## ordered PbSe$_{0.5}$Te$_{0.5}$ in P4/nmm
mTASK results
calculated largest energy gap near the Fermi level: 1.401 eV
calculated ε(lowest unoccupied) − ε(highest occupied): 1.401 eV
experiment: PbSe0.5Te0.5 (alloy, Fm-3m): band gap = 0.3 eV (300 K, optical gap)

## Zn3SbI3 in Pm, Bi substituting for Sb, 1 in 4
DFT-HSE06 results
calculated largest energy gap near the Fermi level: 1.628 eV
calculated ε(lowest unoccupied) − ε(highest occupied): 1.628 eV

## AcCN$_{2}$F in P2$_{1}$/m, neutral Va$_\text{F}$, 40-atom supercell
DFT-PBEsol results
calculated largest energy gap near the Fermi level: 2.718 eV
calculated ε(lowest unoccupied) − ε(highest occupied): 0.446 eV

## MnBi$_{2}$Se$_{4}$ in I4$_{1}$/amd, neutral H$_\text{i}$, 28-atom supercell
DFT-r2SCAN results
calculated largest energy gap near the Fermi level: 0.823 eV
calculated ε(lowest unoccupied) − ε(highest occupied): 0.823 eV

## Na2ScSbSe4 in P2/m
TASK results
calculated largest energy gap near the Fermi level: 1.989 eV
calculated ε(lowest unoccupied) − ε(highest occupied): 1.989 eV

## wolframite-type MgWO4 in P2/c, Cu substituting for Mg, 12.5% Cu
DFT-PBEsol results
remark: doubtful
calculated largest energy gap near the Fermi level: 1.972 eV
experiment: undoped MgWO4 (wolframite, monoclinic, P2/c): band gap = 4.06 eV

## rhombohedral perovskite BiAlO$_{3}$
DFT-PBEsol results
calculated largest energy gap near the Fermi level: 2.791 eV
calculated ε(lowest unoccupied) − ε(highest occupied): 2.791 eV

## La2CrO6 in C2/c, Cl substituting for O (site 3 of 3), 1 in 24
DFT-HSE06 results
calculated largest energy gap near the Fermi level: 2.266 eV
calculated ε(lowest unoccupied) − ε(highest occupied): 2.266 eV
total spin magnetic moment of the cell: 1 Bohr magnetons
maximum site-projected spin moment: 0.832 Bohr magnetons
experiment: undoped La2CrO6 (C2/c): band gap = 2.39 eV (powder, diffuse reflectance absorption edge)

## CrNiF$_{6}$ in R$\bar{3}$
DFT-PBEsol results
calculated largest energy gap near the Fermi level: 0.882 eV
calculated ε(lowest unoccupied) − ε(highest occupied): 0.000 eV

## Ga2O3 in R3m, neutral O vacancy (site 3 of 3), 35-atom cell
TASK results
calculated largest energy gap near the Fermi level: 2.196 eV
calculated ε(lowest unoccupied) − ε(highest occupied): 1.768 eV
experiment: undoped Ga2O3 (C2/m): band gap = 4.9 eV (bulk)

## beta-beryllium oxide, Se$_\text{Be}$, 6.25% Se doping
DFT-HSE06 results
calculated largest energy gap near the Fermi level: 3.261 eV
calculated ε(lowest unoccupied) − ε(highest occupied): 3.261 eV
experiment: undoped BeO (P63mc): band gap = 10.6 eV

## gamma-nickel orthosilicate, C$_\text{O}$, 12.5% C doping
DD-PBE0 results
calculated largest energy gap near the Fermi level: 1.228 eV
calculated ε(lowest unoccupied) − ε(highest occupied): 1.228 eV
total spin magnetic moment of the cell: 6 Bohr magnetons
maximum site-projected spin moment: 1.675 Bohr magnetons

## cesium tetrafluoroborate in Pnma, Rb$_\text{Cs}$, 1 out of 4
DFT-HSE06 results
calculated largest energy gap near the Fermi level: 10.09 eV
calculated ε(lowest unoccupied) − ε(highest occupied): 10.09 eV

## Zn4SSe3 in P-43m, neutral S vacancy, 32-atom cell
DD-r2SCANH results
calculated largest energy gap near the Fermi level: 3.079 eV
calculated ε(lowest unoccupied) − ε(highest occupied): 3.079 eV

## HgTl$_{2}$F$_{2}$ in I4/mmm, neutral Hg$_\text{Tl}$, 25-atom supercell
DFT-r2SCAN results
calculated largest energy gap near the Fermi level: 0.858 eV
calculated ε(lowest unoccupied) − ε(highest occupied): 0.000 eV

## In$_{2}$Ga$_{5}$P$_{2}$As$_{5}$ in P1, Cd$_\text{In}$ (next to 4 As), 1 out of 4
DFT-HSE06 results
calculated largest energy gap near the Fermi level: 1.063 eV
calculated ε(lowest unoccupied) − ε(highest occupied): 0.000 eV